DFT results

ordered Ga1.5Al0.5NAs (P3m1); PBE; lattice constant a 3.625 Å; lattice constant c 12.13 Å; density 4.981 g/cm³; mean distance to the nearest neighbour 2.097 Å; shortest distance from N to its first shell of neighbours 1.892 Å; longest distance from N to its first shell of neighbours 2.160 Å
Li5SbO (F-43m); PBE0; calculated smallest direct gap 2.041 eV
ordered CdS0.2Te0.8 (I4/mmm); r²SCAN; density of states within about 0.2 eV of the Fermi level 0.244 states/eV per atom
In2ScAlO6 (P4/mmm); PBEsol; energy of formation -1.90 eV per atom
PdNiAg2 (Pmmm), +0.8% (010) biaxial strain; SevenNet-l3i5 (machine-learned potential); volume 15.9 Å³ per atom
GaSe, 2D sheet, biaxial strain ε_∥ = +1.5%; PBE0@PBE; calculated smallest direct gap 3.211 eV
Hf4BNS2 (P-3m1); PET-OMat-S (machine-learned potential); energy of formation -1.38 eV per atom
Ti2CdPb (Pmmm); r²SCAN+rVV10 (remark: without LO-TO splitting); top optical phonon 231 cm⁻¹
beta-NiAl, +1.5% (111) biaxial strain, out-of-plane dimension fixed; PET-MAD-S 1.6 (machine-learned potential); energy relative to the unstrained cell 5.805 meV/atom; mean in-plane stress, positive in tension 5.116 GPa
ordered Sn0.5Ge0.5 (I-4m2), +0.5% (110) biaxial strain; PET-OMAD-S (machine-learned potential); energy relative to the unstrained cell 0.373 meV/atom; mean in-plane stress, positive in tension 0.526 GPa
TaRu3 (Pm-3m), +1.5% [110] uniaxial strain; PBEsol (remark: without LO-TO splitting); top optical phonon 209 cm⁻¹
InCuO (Aem2); SevenNet-0 (machine-learned potential); volume 17.2 Å³ per atom
CsCl-type LiAg (Pm-3m); PBE; volume 15.9 Å³ per atom [expt.: volume 15.90 Å³/atom (diffraction)]
ordered Sn0.5Si0.5O2 (P-421m); rigid-ion Morse (force field); shear modulus (Hill average) 121.9 GPa; Young's modulus (Hill average) 314.4 GPa; elastic constant C11 377.3 GPa; elastic constant C12 169.1 GPa; elastic constant C13 160.6 GPa; elastic constant C33 535.2 GPa
hcp Co (P63/mmc), +2.4% biaxial strain in the (0001) plane; MEAM (force field); volume 11.4 Å³ per atom [expt.: unstrained Co (P63/mmc): volume 11.07 Å³/atom (diffraction)]
Hf3TiN4 (Cmmm), -2% biaxial strain in the (100) plane; r²SCAN; longest distance from Hf to its first shell of neighbours 2.235 Å; strain normal to the (100) plane 1.411 %
zinc-blende Si0.5Ge0.5; PBE; lattice constant a 5.597 Å; density 3.816 g/cm³; mean distance to the nearest neighbour 2.423 Å
FeNbSe4, sheet; PBEsol; lattice constant a 3.362 Å; lattice constant b 5.524 Å; mean distance to the nearest neighbour 2.423 Å; height between the outermost atoms 3.386 Å
tetragonal PbTiO3 (P4mm), +1.6% uniaxial strain along [001]; PBE0; calculated smallest direct gap 4.584 eV
CaZn2N2 (P-3m1); GW (G₀W₀@PBE); calculated band gap 1.02 eV [expt.: band gap 1.9 eV (crystalline CaZn2N2, powder, 300 K, optical absorption)]
CdSnO3 (R32); HSE06@PBE; calculated band gap 2.04 eV [expt.: CdSnO3 (perovskite): band gap 3.0 eV]
MnFeNi6 (P4/mmm); MEAM (force field); shear modulus (Hill average) 82.13 GPa; Young's modulus (Hill average) 213.9 GPa; elastic constant C11 259.6 GPa; elastic constant C12 140.5 GPa; elastic constant C13 140.6 GPa; elastic constant C33 261.2 GPa
LaN3O6 (R3m), -3.6% (0001) biaxial strain, out-of-plane dimension fixed; B3LYP; calculated smallest direct gap 4.525 eV
GaAl2N3 (Cm), Cm chemical order, 50% hetero-pairs; MACE-MPA-0 (machine-learned potential); volume 11.0 Å³ per atom